First-principles data

* Ba2LaO6Ru in R-3, at 2.5 GPa: PBE volume 15.7 Å³ per atom [observed: Ba2LaO6Ru (P-1) at ambient pressure: volume 15.59 Å³/atom (diffraction)]
* CdZnSeTe in R3m: Stillinger-Weber (force field) volume 28.1 Å³ per atom
* TiSi$_2$O$_6$ in C2, -1% biaxial strain in the (100) plane: r2SCAN volume 14.0 Å³ per atom
* Mg$_3$BiPAs$_2$ in P-6m2, at 1 GPa: PBEsol volume 28.5 Å³ per atom
* Janus SnSSe in P3m1: r2SCAN+rVV10 volume 24.7 Å³ per atom
* VMn$_2$Sn in Fm-3m: PBE (remark: doubtful) volume 13.7 Å³ per atom
* WMoS4 in P-3m1, +0.5% biaxial strain in the (0001) plane: r2SCAN+D3(BJ)+SOC volume 18.1 Å³ per atom
* Sc2InYN4 in P2/m: PBEsol volume 12.3 Å³ per atom